Relaxed structures from a DFT study of Ge on La's site in LaAlO3 (R-3c)

They can include metastable forms and reference structures, such as a clean host or a free molecule. Learned potentials proposed many of the starting structures, and made any amorphous part.

A periodic cell (Al16GeLa15O48, charge +1), relaxed in r2SCAN with forces of up to 0.17 eV/Å left:
80
Lattice="-5.3688 3.0997 8.7405 -5.3688 -3.0997 -8.7405 0 -6.1993 8.7405" pbc="T T T"
Ge -4.828 -4.029 -5.466
O -5.147 -4.395 -3.64
O -6.817 -2.29 -3.153
O -4.069 -2.009 -3.115
Al -5.349 -3.025 -2.23
O -6.604 -4.08 -1.219
O -3.949 -3.874 -1.2
La -8.027 -1.543 -1.154
La -2.695 -1.531 -1.099
La -5.385 -6.22 -1.039
O -5.5 -1.643 -0.933
Al -5.383 -0.004 0.006
O -7.964 -2.996 0.938
O -1.594 -0.584 0.915
O -5.357 -7.639 0.963
O -6.765 -5.389 1.139
O -4.09 -5.305 1.081
La -5.316 -3.14 1.072
O -2.58 -3.063 1.052
O -6.918 -0.521 1.122
O -4.203 -0.866 1.205
O -9.723 -0.843 1.446
Al -7.932 -1.624 2.138
Al -2.662 -1.474 2.147
Al -5.385 -6.239 2.205
O -1 -2.03 3.08
O -3.937 -6.856 3.223
O -6.562 -2.222 3.177
O -6.728 -6.941 3.28
La -7.994 -4.753 3.272
La -2.736 -4.693 3.277
O -5.412 -4.647 3.311
O -9.261 -2.564 3.279
O -3.804 -2.47 3.332
La -5.301 0.023 3.27
O -2.826 -0.015 3.322
O -8.467 -0.15 3.463
Al -8.012 -7.756 4.348
Al -2.76 -7.73 4.403
Al -5.331 -3.097 4.367
O -2.522 -6.089 5.345
La -5.393 -6.219 5.421
O -8.061 -6.138 5.418
O -6.82 -3.745 5.418
O -1.462 -3.566 5.418
O -5.296 -1.516 5.393
La -2.697 -1.468 5.441
O -6.797 0.702 5.504
O -4.101 0.884 5.464
O -9.535 -3.907 5.616
O -4.131 -3.943 5.556
La -7.949 -1.587 5.572
Al -2.676 -4.638 6.545
Al -5.355 -0.016 6.549
Al -8.055 -4.67 6.587
O -6.591 -5.4 7.534
O -1.192 -5.356 7.474
O -3.917 -5.612 7.648
La -5.32 -3.182 7.647
O -3.944 -0.767 7.569
O -8.095 -3.166 7.72
O -6.618 -0.934 7.651
O -5.4 1.482 7.75
O -9.269 -5.62 7.78
O -2.759 -3.189 7.753
Al -8.049 -1.571 8.744
Al -2.667 -1.56 8.707
Al -0.074 -6.178 8.778
O -5.263 -4.597 9.738
La -5.392 -0.114 9.723
La -8.128 -4.602 9.852
La -2.665 -4.64 9.873
O -6.785 -2.379 9.902
O -4.093 -2.167 9.864
Al -5.391 -3.134 10.922
O -6.695 -4.14 11.965
O -4.004 -3.83 11.979
O -5.533 -1.627 12.107
Al -5.363 -0.144 13.152
La -5.363 -3.17 14.216

A periodic cell (Al16GeLa15O48, charge -1), relaxed in r2SCAN with forces of up to 0.12 eV/Å left:
80
Lattice="-5.3688 3.0997 8.7405 -5.3688 -3.0997 -8.7405 0 -6.1993 8.7405" pbc="T T T"
Al -5.373 -3.105 -8.701
Ge -5.005 -3.148 -5.028
Al -8.024 -1.564 -4.39
O -5.191 -4.515 -3.477
O -4.183 -2.146 -3.35
O -6.838 -2.38 -3.174
Al -5.392 -3.086 -2.17
O -6.608 -4.097 -1.155
O -3.93 -3.793 -1.202
La -5.369 -6.239 -1.073
La -8.073 -1.533 -1.093
La -2.667 -1.533 -1.072
O -5.502 -1.609 -1.012
O -5.255 -7.673 0.983
O -7.854 -3.058 1.011
O -2.602 -3.074 1.014
O -9.41 -0.895 1.014
O -1.461 -0.691 1.006
O -6.8 -5.513 1.117
O -4.127 -5.261 1.071
La -5.355 -3.102 1.108
O -4.102 -0.849 1.122
O -6.776 -0.575 1.171
Al -5.373 -6.23 2.194
Al -8.083 -1.563 2.17
Al -2.647 -1.536 2.19
O -3.902 -6.818 3.222
O -9.338 -2.559 3.187
O -3.984 -2.452 3.244
O -1.34 -2.384 3.223
O -6.679 -7.002 3.292
La -8.045 -4.688 3.254
O -5.489 -4.65 3.298
La -2.688 -4.616 3.262
O -6.67 -2.219 3.277
La -5.327 -0.014 3.264
O -2.858 -0.038 3.319
O -8.336 -0.08 3.379
Al -2.677 -7.722 4.357
Al -5.364 -3.095 4.366
O -7.973 -6.154 5.425
La -5.416 -6.179 5.422
O -2.518 -6.163 5.4
O -5.234 -1.525 5.422
La -2.661 -1.524 5.415
O -4.129 0.926 5.448
O -4.083 -3.966 5.471
O -9.459 -3.898 5.494
O -6.76 -3.748 5.489
O -1.387 -3.671 5.529
La -8.002 -1.604 5.488
O -6.838 0.651 5.497
Al -8.058 -4.647 6.56
Al -2.684 -4.647 6.557
Al -5.366 -0.007 6.551
O -9.349 -5.551 7.613
O -3.967 -5.608 7.588
O -6.649 -5.363 7.62
O -1.278 -5.347 7.611
O -6.613 -0.947 7.646
O -3.921 -0.676 7.594
O -2.853 -3.156 7.722
O -8.168 -3.141 7.7
La -5.345 -3.111 7.673
O -5.499 1.517 7.656
Al -5.365 -6.193 8.743
Al -8.054 -1.556 8.733
Al -2.683 -1.555 8.731
O -5.195 -4.588 9.745
La -8.112 -4.667 9.849
La -2.608 -4.699 9.891
O -6.813 -2.424 9.89
O -4.125 -2.107 9.862
La -5.394 0.071 9.859
Al -5.371 -3.111 10.92
O -6.632 -4.119 11.972
O -3.952 -3.803 11.966
O -5.519 -1.654 12.124
Al -5.377 -0.004 13.07
La -5.348 -3.1 14.212

A periodic cell (Al16GeLa15O48, atomic moments summing to 0.8 μB), relaxed in r2SCAN:
80
Lattice="-5.3688 3.0997 8.7405 -5.3688 -3.0997 -8.7405 0 -6.1993 8.7405" pbc="T T T"
Ge -4.945 -3.84 -5.465
Al -8.014 -1.561 -4.394
Al -2.741 -1.549 -4.355
O -5.184 -4.476 -3.538
O -6.819 -2.302 -3.149
O -4.064 -2.053 -3.14
Al -5.352 -3.056 -2.228
O -6.611 -4.078 -1.187
O -3.941 -3.873 -1.192
La -5.378 -6.219 -1.057
La -8.033 -1.551 -1.134
La -2.687 -1.54 -1.099
O -5.488 -1.646 -0.945
Al -5.375 -0.006 0.001
Al -0.046 0.008 0.037
O -1.56 -0.607 0.941
O -5.342 -7.642 0.958
O -2.594 -3.062 1.034
O -7.967 -3.01 0.966
O -6.776 -5.406 1.149
O -4.099 -5.299 1.079
La -5.334 -3.135 1.079
O -6.886 -0.541 1.108
O -4.186 -0.859 1.204
O -9.638 -0.85 1.349
Al -5.381 -6.238 2.204
Al -7.986 -1.586 2.154
Al -2.657 -1.5 2.162
O -1.08 -2.131 3.109
O -3.924 -6.856 3.216
O -6.585 -2.25 3.173
O -6.725 -6.946 3.279
La -8.008 -4.729 3.274
O -5.42 -4.662 3.325
La -2.72 -4.683 3.276
O -9.309 -2.471 3.28
O -3.841 -2.481 3.321
La -5.323 0.013 3.272
O -2.832 -0.028 3.329
O -8.339 -0.129 3.435
Al -5.343 -3.102 4.369
O -2.536 -6.102 5.346
La -5.386 -6.238 5.416
O -8.043 -6.138 5.407
O -6.822 -3.731 5.425
O -1.461 -3.604 5.431
O -5.291 -1.509 5.381
La -2.682 -1.475 5.429
La -7.985 -1.568 5.534
O -6.79 0.713 5.521
O -4.102 0.895 5.462
O -9.521 -3.908 5.589
O -4.136 -3.941 5.564
Al -2.677 -4.647 6.548
Al -5.354 -0.016 6.548
Al -8.051 -4.666 6.575
O -6.586 -5.398 7.528
O -1.195 -5.366 7.489
O -3.912 -5.618 7.649
La -5.335 -3.16 7.644
O -3.934 -0.765 7.559
O -9.267 -5.609 7.747
O -8.105 -3.175 7.729
O -6.614 -0.94 7.65
O -5.406 1.477 7.739
O -2.764 -3.193 7.758
Al -8.048 -1.571 8.743
Al -2.672 -1.561 8.716
O -5.261 -4.59 9.729
La -5.389 -0.069 9.76
La -2.65 -4.656 9.88
La -8.124 -4.622 9.869
O -6.793 -2.377 9.913
O -4.101 -2.16 9.855
Al -5.383 -3.124 10.921
O -6.666 -4.111 11.977
O -3.988 -3.833 11.964
O -5.494 -1.619 12.112
Al -5.371 -0.077 13.136
La -5.359 -3.153 14.212

A periodic cell (Al16GeLa15O48, charge +1), relaxed in r2SCAN with forces of up to 0.12 eV/Å left:
80
Lattice="-5.3688 3.0997 8.7405 -5.3688 -3.0997 -8.7405 0 -6.1993 8.7405" pbc="T T T"
Ge -4.91 -2.425 -5.581
O -4.339 -2.459 -3.825
O -5.541 -4.764 -3.201
O -6.923 -2.408 -3.093
Al -5.446 -3.168 -2.256
O -3.893 -3.816 -1.346
La -5.379 -6.189 -1.162
O -5.256 -1.559 -1.199
La -8.07 -1.613 -1.134
La -2.685 -1.526 -1.033
O -6.594 -3.889 -0.904
Al -2.686 -4.625 -0.035
O -5.51 -7.572 0.869
O -6.913 -0.733 0.937
O -4.167 -5.279 0.954
O -2.747 -3.045 0.992
O -8.316 -2.946 1.02
O -1.542 -0.662 0.972
La -5.347 -3.058 1.058
O -4.197 -0.813 1.182
O -6.898 -5.359 1.323
O -9.75 -0.407 1.766
Al -5.38 -6.127 2.046
Al -2.666 -1.545 2.195
Al -8.053 -1.539 2.273
O -3.855 -7.13 2.945
O -6.597 -2.431 3.071
O -1.309 -2.442 3.144
O -6.35 -7.474 3.29
La -8.105 -4.592 3.297
La -2.674 -4.627 3.263
O -3.961 -2.482 3.304
La -5.313 -0.025 3.263
O -5.31 -4.85 3.385
O -7.766 -0.055 3.378
O -2.812 -0.121 3.368
O -9.237 -2.404 3.455
Al -5.377 -3.13 4.347
Al -0.014 -3.076 4.353
Al -2.679 1.436 4.37
Al -7.909 1.531 4.355
O -7.993 -6.188 5.331
O -1.466 -3.944 5.324
O -2.914 -6.254 5.36
O -6.809 -3.807 5.375
La -2.664 -1.603 5.39
O -5.463 -1.492 5.354
O -4.201 0.915 5.406
La -5.398 -6.175 5.503
La -8.048 -1.563 5.453
O -9.498 -3.947 5.605
O -4.134 -3.856 5.596
O -6.871 0.824 5.711
Al -8.036 -4.663 6.537
Al -2.694 -4.68 6.535
Al -5.369 -0.005 6.575
O -1.246 -5.523 7.429
O -3.896 -0.838 7.432
O -6.598 -5.401 7.516
La -5.332 -3.064 7.619
O -3.926 -5.458 7.734
O -2.554 -3.152 7.695
O -8.004 -3.132 7.683
O -6.573 -0.865 7.742
O -9.253 -5.566 7.782
O -5.221 1.48 7.893
Al -5.371 -6.202 8.707
Al -2.714 -1.539 8.735
Al -0.076 -6.145 8.77
La -7.932 -4.627 9.696
O -4.164 -2.27 9.692
La -2.697 -4.657 9.813
O -5.438 -4.631 9.799
La -5.429 0.002 9.893
O -6.84 -2.326 9.976
Al -5.338 -3.093 10.918
O -3.802 -3.867 11.847
O -5.253 -1.581 12.041
O -6.528 -3.896 12.159
La -5.319 -3.069 14.194

A periodic cell (Al16GeLa15O48, atomic moments summing to 0.8 μB), relaxed in r2SCAN with forces of up to 0.19 eV/Å left:
80
Lattice="-5.3688 3.0997 8.7405 -5.3688 -3.0997 -8.7405 0 -6.1993 8.7405" pbc="T T T"
Ge -5.797 -2.864 -4.78
O -5.585 -4.475 -3.531
O -4.277 -2.264 -3.528
O -6.797 -2.273 -3.139
Al -5.368 -3.107 -2.113
O -3.917 -3.965 -1.37
La -5.366 -6.245 -1.074
La -2.654 -1.551 -1.07
O -6.595 -3.963 -1.014
O -5.208 -1.619 -1.014
La -8.097 -1.53 -1.032
Al -2.695 -4.654 -0.013
Al -10.727 -0.015 0.037
Al -5.359 0 0.014
O -5.44 -7.672 0.949
O -1.437 -0.801 0.943
O -4.167 -5.339 0.959
O -8.11 -3.084 1.013
O -2.872 -3.04 0.967
O -6.745 -0.782 1.016
La -5.381 -3.105 1.136
O -9.38 -0.778 1.07
O -6.832 -5.438 1.298
O -4.063 -0.647 1.298
Al -5.323 -6.245 2.182
Al -2.629 -1.583 2.181
Al -8.093 -1.537 2.18
O -3.809 -6.914 3.051
O -1.305 -2.577 3.052
O -6.638 -2.393 3.149
La -2.683 -4.66 3.259
La -8.076 -4.62 3.261
O -9.288 -2.448 3.307
O -7.874 -0.046 3.307
La -5.414 -0.013 3.258
O -6.475 -7.175 3.436
O -5.288 -4.716 3.362
O -3.948 -2.339 3.369
O -2.363 -0.117 3.434
Al -5.386 -3.1 4.377
O -8.183 -6.129 5.342
O -4.146 0.799 5.337
O -2.816 -6.169 5.407
O -6.807 -3.838 5.395
O -1.43 -3.817 5.403
La -8.062 -1.558 5.38
O -5.495 -1.509 5.403
La -5.359 -6.119 5.501
La -2.761 -1.619 5.5
O -4.123 -3.814 5.62
O -9.497 -3.716 5.622
O -6.895 0.791 5.621
Al -8.068 -4.635 6.549
Al -5.4 -0.013 6.549
Al -2.693 -4.655 6.57
O -6.647 -5.527 7.493
O -1.283 -5.492 7.514
O -3.934 -0.826 7.494
O -9.336 -5.461 7.663
O -3.955 -5.462 7.732
O -7.933 -3.173 7.748
O -2.588 -3.16 7.731
La -5.402 -3.095 7.689
O -5.28 1.502 7.658
O -6.612 -0.823 7.755
Al -2.69 -1.578 8.754
O -4.145 -2.275 9.746
La -8.092 -4.705 9.837
La -2.62 -4.693 9.81
O -5.521 -4.596 9.752
La -5.349 0.041 9.843
O -6.815 -2.258 10.006
Al -5.363 -3.116 10.925
O -3.858 -4.004 11.794
O -6.557 -3.937 12.144
O -5.218 -1.668 12.139
Al -8.081 -4.655 13.048
Al -5.386 0.009 13.048
Al -2.751 -4.62 13.13
La -5.407 -3.089 14.229

A periodic cell (Al16GeLa15O48, atomic moments summing to 0.8 μB), relaxed in r2SCAN with forces of up to 0.20 eV/Å left:
80
Lattice="-5.3688 3.0997 8.7405 -5.3688 -3.0997 -8.7405 0 -6.1993 8.7405" pbc="T T T"
Ge -5.372 -2.735 -6.006
Al -2.735 -1.569 -4.391
O -5.226 -4.726 -3.215
O -6.794 -2.418 -3.199
O -4.015 -2.192 -3.145
Al -5.373 -3.129 -2.233
La -5.352 -6.2 -1.135
O -6.687 -4.04 -1.131
La -8.014 -1.596 -1.129
La -2.736 -1.591 -1.14
O -4.014 -3.816 -1.047
O -5.506 -1.606 -1.021
Al -5.35 -0.02 -0.013
O -9.33 -0.966 0.871
O -6.701 -5.652 1.033
O -2.457 -3.03 1.011
O -3.907 -0.802 1.002
O -7.815 -3.137 1.1
La -5.357 -3.094 1.052
O -5.028 -7.843 1.188
O -4.027 -5.28 1.167
O -6.659 -0.671 1.231
O -1.151 -0.586 1.426
Al -5.317 -6.151 2.193
Al -8.103 -1.563 2.166
Al -2.66 -1.576 2.244
O -9.42 -2.521 3.142
O -4.112 -2.493 3.101
O -6.552 -7.381 3.157
O -8.479 0.045 3.17
O -5.654 -4.688 3.291
La -2.649 -4.651 3.276
La -8.104 -4.624 3.27
La -5.341 -0.05 3.306
O -3.994 -6.753 3.387
O -1.463 -2.431 3.394
O -6.785 -2.171 3.414
O -2.923 -0.116 3.392
Al -5.378 -3.115 4.366
Al -0.007 -3.089 4.353
Al -2.658 1.461 4.381
O -7.834 -6.184 5.339
O -3.987 -4.014 5.331
O -6.756 0.571 5.311
O -9.353 -3.962 5.366
La -8.131 -1.559 5.431
O -5.103 -1.565 5.438
La -5.363 -6.244 5.451
O -2.442 -6.237 5.476
La -2.606 -1.575 5.457
O -6.673 -3.755 5.581
O -1.285 -3.845 5.602
O -4.08 0.936 5.555
Al -8.039 -4.67 6.523
Al -5.381 -0.034 6.536
Al -2.673 -4.683 6.553
O -9.431 -5.563 7.486
O -4.051 -5.551 7.52
O -6.708 -0.954 7.518
La -5.363 -3.094 7.602
O -2.878 -3.135 7.649
O -6.737 -5.405 7.698
O -8.228 -3.161 7.685
O -4.021 -0.669 7.727
O -5.65 1.501 7.665
O -1.367 -5.357 7.843
Al -8.037 -1.558 8.719
Al -2.674 -1.581 8.74
Al -5.317 3.037 8.668
La -7.931 -4.669 9.801
La -2.739 -4.662 9.807
O -5.214 -4.628 9.756
O -6.705 -2.411 9.771
La -5.351 -0.016 9.838
O -4.02 -2.22 9.9
Al -5.349 -3.125 10.906
O -6.693 -4.062 11.913
O -3.939 -3.839 12.008
O -5.514 -1.644 12.062
La -5.351 -3.114 14.152

A periodic cell (Al16GeLa15O48, charge -1), relaxed in r2SCAN with forces of up to 0.16 eV/Å left:
80
Lattice="-5.3688 3.0997 8.7405 -5.3688 -3.0997 -8.7405 0 -6.1993 8.7405" pbc="T T T"
Ge -5.905 -2.99 -5.675
Al -5.386 -6.16 -4.369
Al -2.726 -1.565 -4.381
O -5.325 -4.652 -3.261
O -4.064 -2.149 -3.184
O -6.828 -2.319 -3.139
Al -5.383 -3.102 -2.214
O -3.963 -3.851 -1.154
La -5.364 -6.173 -1.107
O -6.657 -4.024 -1.077
La -2.713 -1.557 -1.123
La -8.054 -1.545 -1.061
O -5.448 -1.623 -0.975
Al -5.35 -9.279 0.017
Al -2.697 -4.64 0.007
O -5.225 -7.632 0.947
O -7.981 -3.038 1.02
O -2.574 -2.969 0.953
O -4.128 -5.186 1.145
La -5.41 -3.082 1.088
O -9.405 -0.806 1.076
O -6.758 -0.628 1.119
O -6.818 -5.474 1.185
O -4.071 -0.749 1.188
O -1.36 -0.509 1.275
Al -5.357 -6.212 2.187
Al -2.713 -1.579 2.204
Al -8.098 -1.519 2.207
O -6.623 -7.279 3.19
O -3.904 -6.861 3.206
O -3.998 -2.512 3.222
O -1.336 -2.382 3.218
O -6.656 -2.319 3.206
La -2.681 -4.653 3.3
La -8.076 -4.612 3.281
O -9.316 -2.514 3.263
La -5.417 0 3.293
O -5.533 -4.764 3.418
O -8.011 -0.054 3.37
O -2.709 -0.106 3.43
Al -5.397 -3.099 4.381
Al -2.703 1.556 4.398
O -7.93 -6.098 5.304
O -5.252 -1.456 5.348
O -2.6 -6.132 5.387
La -8.153 -1.495 5.412
La -5.37 -6.257 5.456
O -9.477 -3.901 5.534
O -4.12 -3.901 5.53
O -1.426 -3.746 5.511
O -6.81 -3.649 5.523
La -2.651 -1.554 5.486
O -4.124 0.985 5.503
O -6.79 0.763 5.554
Al -2.709 -4.652 6.563
Al -8.065 -4.641 6.551
Al -5.389 0.004 6.565
O -9.351 -5.617 7.559
O -3.979 -5.58 7.621
O -6.656 -5.412 7.562
O -1.309 -5.408 7.627
La -5.42 -3.093 7.63
O -6.651 -0.972 7.608
O -3.963 -0.725 7.579
O -2.808 -3.154 7.738
O -8.183 -3.196 7.797
O -5.529 1.474 7.795
Al -5.381 -6.191 8.741
Al -2.708 -1.54 8.752
O -5.309 -4.558 9.722
La -2.744 -4.602 9.792
La -8.102 -4.684 9.892
O -6.813 -2.327 9.933
O -4.128 -2.15 9.854
La -5.373 0.049 9.886
Al -5.386 -3.088 10.93
O -3.937 -3.876 11.919
O -6.623 -4.02 12.017
O -5.444 -1.626 12.134
La -5.409 -3.079 14.208

A periodic cell (Al16GeLa15O48, charge -1), relaxed in r2SCAN with forces of up to 0.19 eV/Å left:
80
Lattice="-5.3688 3.0997 8.7405 -5.3688 -3.0997 -8.7405 0 -6.1993 8.7405" pbc="T T T"
Al -5.37 -3.088 -8.708
Ge -5.014 -3.396 -5.213
O -5.152 -4.488 -3.495
O -6.793 -2.327 -3.196
O -4.074 -2.091 -3.203
Al -5.367 -3.053 -2.196
O -6.64 -4.072 -1.21
O -3.968 -3.815 -1.154
La -5.364 -6.21 -1.069
La -8.055 -1.529 -1.112
La -2.678 -1.515 -1.09
O -5.533 -1.608 -0.981
Al -8.045 -4.642 -0.018
O -5.224 -7.651 0.973
O -2.566 -3.059 1.01
O -7.836 -3.043 1.014
O -9.382 -0.866 0.996
O -1.438 -0.677 1.019
O -6.747 -5.48 1.065
O -4.074 -5.258 1.122
La -5.338 -3.097 1.096
O -4.076 -0.831 1.1
O -6.754 -0.551 1.207
Al -5.369 -6.22 2.195
Al -8.052 -1.55 2.155
Al -2.644 -1.521 2.182
O -6.739 -6.959 3.229
O -9.407 -2.452 3.159
O -3.997 -2.444 3.21
O -3.937 -6.792 3.277
La -8.041 -4.673 3.254
O -5.521 -4.635 3.298
La -2.691 -4.623 3.265
O -1.351 -2.352 3.256
O -6.697 -2.211 3.306
La -5.332 0.012 3.271
O -2.871 -0.026 3.321
O -8.36 -0.074 3.389
Al -8.01 -7.75 4.346
Al -2.699 -7.716 4.368
Al -5.357 -3.085 4.365
La -5.387 -6.211 5.406
O -7.942 -6.126 5.406
O -2.457 -6.129 5.388
O -4.048 -3.95 5.435
O -5.197 -1.511 5.418
La -2.651 -1.501 5.421
O -6.771 0.673 5.442
O -9.42 -3.875 5.454
O -6.727 -3.721 5.526
La -7.987 -1.571 5.496
O -4.072 0.931 5.491
O -1.354 -3.645 5.559
Al -5.353 0.008 6.545
Al -8.046 -4.636 6.555
Al -2.678 -4.634 6.551
O -3.989 -5.602 7.549
O -9.366 -5.545 7.575
O -6.67 -5.359 7.648
O -1.292 -5.33 7.634
O -6.646 -0.927 7.596
O -3.96 -0.669 7.641
O -8.179 -3.135 7.704
La -5.331 -3.114 7.668
O -2.867 -3.148 7.721
O -5.513 1.529 7.657
Al -5.361 -6.182 8.743
Al -8.047 -1.547 8.734
O -5.163 -4.576 9.74
La -8.105 -4.64 9.846
O -6.759 -2.39 9.847
La -5.389 0.06 9.828
La -2.597 -4.683 9.882
O -4.071 -2.107 9.906
Al -5.365 -3.1 10.914
O -6.679 -4.099 11.918
O -3.996 -3.806 12.007
O -5.528 -1.629 12.115
Al -5.381 -0.014 13.082
La -5.34 -3.103 14.204

A periodic cell (Al16GeLa15O48, charge +1), relaxed in r2SCAN with forces of up to 0.13 eV/Å left:
80
Lattice="-5.3688 3.0997 8.7405 -5.3688 -3.0997 -8.7405 0 -6.1993 8.7405" pbc="T T T"
Al -5.37 -3.116 -8.713
Ge -5.015 -2.746 -4.805
O -5.326 -4.251 -3.78
O -4.229 -2.001 -3.313
O -6.882 -2.343 -3.036
Al -5.451 -3.065 -2.08
O -3.966 -3.881 -1.327
La -5.342 -6.267 -1.056
O -6.596 -4.161 -1.126
La -8.099 -1.543 -1.064
La -2.668 -1.536 -1.073
O -5.467 -1.655 -0.898
Al -2.704 -4.652 -0.023
Al -5.378 0.002 0.033
O -5.166 -7.682 0.945
O -2.68 -3.021 0.909
O -7.84 -3.083 0.998
O -9.414 -0.918 0.958
O -1.44 -0.676 1.044
O -4.148 -5.216 1.071
La -5.369 -3.086 1.148
O -4.091 -0.767 1.176
O -6.8 -0.563 1.245
O -6.834 -5.634 1.26
Al -8.153 -1.582 2.144
Al -5.28 -6.253 2.166
Al -2.651 -1.55 2.185
O -9.377 -2.592 3.116
O -1.366 -2.499 3.128
O -3.807 -6.795 3.183
La -8.1 -4.633 3.222
O -4.047 -2.516 3.197
La -2.667 -4.605 3.251
O -6.746 -2.202 3.309
O -8.671 -0.011 3.344
La -5.288 -0.038 3.274
O -6.218 -7.663 3.39
O -5.566 -4.775 3.381
O -2.824 -0.159 3.442
Al -5.386 -3.095 4.378
Al -2.665 1.454 4.408
O -7.914 -6.106 5.263
O -2.481 -6.098 5.376
O -5.247 -1.496 5.386
O -6.892 0.647 5.445
La -5.412 -6.046 5.528
O -4.06 -3.91 5.487
O -9.44 -3.74 5.51
O -6.727 -3.725 5.548
O -1.341 -3.601 5.536
La -8.012 -1.603 5.476
La -2.69 -1.553 5.468
O -4.156 0.97 5.454
Al -8.051 -4.633 6.545
Al -5.385 -0.002 6.532
Al -2.661 -4.625 6.558
O -9.356 -5.575 7.513
O -3.974 -5.609 7.584
O -6.677 -5.446 7.602
O -1.278 -5.36 7.608
O -6.647 -0.947 7.606
O -3.939 -0.711 7.58
O -5.538 1.499 7.645
La -5.348 -3.074 7.688
O -8.13 -3.18 7.757
O -2.83 -3.179 7.755
Al -2.684 -1.585 8.751
O -5.252 -4.556 9.698
La -8.05 -4.651 9.821
La -2.649 -4.733 9.814
La -5.424 0.054 9.803
O -6.808 -2.343 9.929
O -4.133 -2.107 9.855
Al -5.341 -3.116 10.909
O -3.764 -3.882 11.861
O -6.565 -4.152 11.967
O -5.436 -1.723 12.184
Al -5.386 0.012 12.999
Al -7.981 -4.524 13.093
La -5.341 -3.074 14.233

A periodic cell (Al16GeLa15O48, charge -1), relaxed in r2SCAN:
80
Lattice="-5.3688 3.0997 8.7405 -5.3688 -3.0997 -8.7405 0 -6.1993 8.7405" pbc="T T T"
Ge -5.107 -3.612 -5.451
Al -8.017 -1.565 -4.392
Al -2.717 -1.557 -4.371
O -5.248 -4.56 -3.417
O -4.066 -2.11 -3.183
O -6.822 -2.321 -3.147
Al -5.359 -3.083 -2.217
O -3.933 -3.867 -1.186
La -5.372 -6.206 -1.082
O -6.617 -4.063 -1.135
La -8.045 -1.552 -1.107
La -2.674 -1.554 -1.095
O -5.466 -1.64 -0.968
Al -5.367 -0.006 -0.005
Al -0.016 0.002 0.028
O -5.322 -7.646 0.952
O -2.609 -3.057 1.016
O -7.97 -3.026 0.988
O -1.509 -0.633 0.984
O -4.113 -5.282 1.082
La -5.348 -3.124 1.085
O -6.841 -0.571 1.089
O -6.79 -5.426 1.163
O -9.535 -0.842 1.222
O -4.16 -0.84 1.2
Al -5.374 -6.238 2.2
Al -8.029 -1.554 2.169
Al -2.664 -1.525 2.18
O -3.905 -6.862 3.2
O -6.601 -2.281 3.165
O -1.187 -2.247 3.15
O -6.705 -6.981 3.277
La -8.017 -4.707 3.271
O -5.423 -4.685 3.344
La -2.695 -4.667 3.277
O -3.889 -2.493 3.306
O -9.329 -2.438 3.281
La -5.355 0.005 3.273
O -2.833 -0.048 3.345
O -8.175 -0.093 3.396
Al -5.359 -3.104 4.37
La -5.377 -6.261 5.411
O -8.018 -6.138 5.392
O -2.566 -6.118 5.356
O -6.826 -3.711 5.434
O -1.46 -3.659 5.449
O -5.293 -1.498 5.371
La -2.663 -1.498 5.428
La -8.035 -1.546 5.485
O -6.786 0.731 5.542
O -4.107 0.912 5.459
O -9.509 -3.913 5.57
O -4.141 -3.935 5.57
Al -5.357 -0.014 6.549
Al -8.049 -4.659 6.561
Al -2.682 -4.654 6.555
O -6.584 -5.395 7.522
O -1.212 -5.385 7.511
O -3.927 -0.761 7.55
La -5.349 -3.137 7.642
O -9.276 -5.598 7.692
O -3.908 -5.625 7.651
O -8.112 -3.179 7.738
O -6.61 -0.946 7.651
O -5.417 1.476 7.729
O -2.768 -3.194 7.764
Al -8.049 -1.567 8.741
Al -2.679 -1.559 8.728
O -5.266 -4.582 9.723
O -4.115 -2.149 9.845
La -5.382 -0.014 9.807
La -8.12 -4.652 9.874
La -2.631 -4.678 9.882
O -6.801 -2.371 9.923
Al -5.374 -3.112 10.92
O -3.963 -3.841 11.938
O -6.63 -4.073 11.997
O -5.458 -1.619 12.115
Al -5.376 -0.031 13.123
La -5.356 -3.131 14.203
